DFT (r2SCAN) run on Al₃Te₅ in Pnnm, #58 finished: mean atomic volume = 33.3 Å³/atom
r²SCAN+rVV10 run on NdBi2 in Cmcm finished: mean atomic volume = 30.6 Å³/atom
r²SCAN+rVV10 run on NaSnBi3 in R3m finished: mean atomic volume = 33.2 Å³/atom
DFT (r2SCAN) run on Ti₂O₃F₂ in C2, #5 finished: mean atomic volume = 11.1 Å³/atom
DFT (r2SCAN) run on Nb₄TaC₅ in I4/m, #87 finished: mean atomic volume = 11.2 Å³/atom
r²SCAN+U run on Ag4Mn3O8 in R32 finished: mean atomic volume = 12.1 Å³/atom
r²SCAN+rVV10 run on Hg3As4O8 in P21/c finished: mean atomic volume = 16.9 Å³/atom
DFT (r2SCAN) run on Re₃TaTi₂ in Cmmm, #65 finished: mean atomic volume = 15.4 Å³/atom
r²SCAN+rVV10 run on Ga₈Ge₂As₈H₉Cl₈F in P3m1, #156 finished: mean atomic volume = 20.8 Å³/atom
DFT (r2SCAN) run on SrPd3Ag2 in P6/mmm finished: mean atomic volume = 19.6 Å³/atom
DFT (r2SCAN) run on AlReHf₂ in Fm-3m, #225 finished: mean atomic volume = 18.0 Å³/atom
r²SCAN+rVV10 run on BeSiS₃ in I-42d, #122 finished: mean atomic volume = 17.9 Å³/atom
DFT (r2SCAN) run on DyHf3Ir2 in Pmc21 finished: mean atomic volume = 20.8 Å³/atom
DFT-PBEsol run on Y₄CON₂ in R-3m, #166 finished: mean atomic volume = 14.6 Å³/atom
DFT (r2SCAN) run on FeMnSi₂ in P2₁, #4 finished: mean atomic volume = 11.3 Å³/atom
r²SCAN+rVV10 run on Ga₃InMg₄Sb₄Se₄ in P3m1, #156 finished: mean atomic volume = 28.3 Å³/atom
r²SCAN+rVV10 run on Bi₂Mg₂Ac in P-3m1, #164 finished: mean atomic volume = 32.0 Å³/atom
DFT (r2SCAN) run on InRh₃Ca₂ in R-3m, #166 finished: mean atomic volume = 19.1 Å³/atom
r²SCAN+U run on CuLiO₂ in P2₁/c, #14 finished: mean atomic volume = 9.2 Å³/atom
DFT-PBEsol run on PbSc₂N in P6₃/mmc, #194 finished: mean atomic volume = 17.1 Å³/atom
hybrid DFT (HSE06) run on AcTa7O19 in P1 finished: mean atomic volume = 13.6 Å³/atom
r²SCAN+rVV10 run on Ba₇O₆ in R-3, #148 finished: mean atomic volume = 22.9 Å³/atom
DFT (r2SCAN) run on Co₃TaSc₂ in Cmmm, #65 finished: mean atomic volume = 15.1 Å³/atom
hybrid DFT (HSE06) run on SiC (silicon carbide) in Pm-3n, #223 finished: mean atomic volume = 12.5 Å³/atom; vs experiment: SiC (R3m): volume 10.33 Å³/atom (diffraction)
r²SCAN+rVV10 run on Ga₃N₂O₂F₁₁ in C2/c, #15 finished: mean atomic volume = 11.8 Å³/atom
DFT (r2SCAN) run on ZnAuRb in P-3m1, #164 finished: mean atomic volume = 31.3 Å³/atom
DFT (r2SCAN) run on zinc-blende ruthenium carbide finished: mean atomic volume = 11.6 Å³/atom
r²SCAN+rVV10 run on Cu₅K₃Se₅ in Cmcm, #63 finished: mean atomic volume = 26.9 Å³/atom
DFT (r2SCAN) run on NbTaLi₂O₄ in P-6m2, #187 finished: mean atomic volume = 9.5 Å³/atom
r²SCAN+rVV10 run on BiPO₆FI in P2₁/c, #14 finished: mean atomic volume = 13.7 Å³/atom
DFT (r2SCAN) run on AlCdGe₃Si₃AsS in Cm, #8 finished: mean atomic volume = 22.3 Å³/atom
r²SCAN+rVV10 run on Y4PtS2 in Cmcm finished: mean atomic volume = 23.6 Å³/atom